Calculated properties

Ga2AlBP4 (Amm2, no. 38), under uniaxial strain of -3% in the [010] direction by MACE-MPA-0 (machine-learned potential) → volume per atom 18.2 Å^3/atom
Lu3HfPd4 (Cm), +0.8% uniaxial strain along [001] by PBEsol → volume per atom 19.7 Å^3/atom
ScAuAg2 (P4mm, no. 99) by TM → volume per atom 18.0 Å^3/atom
Cd2SrWO6 (C2/m, no. 12) by AM05 → volume per atom 13.9 Å^3/atom
ordered In0.5Al1.5NSb (R3m, no. 160) by HSE06 → volume per atom 20.0 Å^3/atom
CdSe (P3121) by PET-MAD-S 1.6 (machine-learned potential) → volume per atom 25.5 Å^3/atom; vs experimental value: CdSe (P63mc): volume 28.05 Å³/atom (diffraction)
RbVN2 (Fd-3m) by HSE06 → volume per atom 17.3 Å^3/atom
MgCd2ZnO4 (R3m) by r2SCAN → volume per atom 13.9 Å^3/atom
ordered Mg0.6Zn0.4O (R-3m, no. 166), (0001) biaxial strain, ε = +1.6% by PET-OMAD-S (machine-learned potential) → volume per atom 9.7 Å^3/atom
WPdPt (Cmcm, no. 63), (100) biaxial strain, ε = +2.4% by PBEsol → volume per atom 15.3 Å^3/atom
VRuCoSi3 (R3m), +1% biaxial strain in the (0001) plane by N12 → volume per atom 13.9 Å^3/atom
RbCl2F (P4/mmm, no. 123), under uniaxial strain of +1% in the [100] direction by B3LYP → volume per atom 29.1 Å^3/atom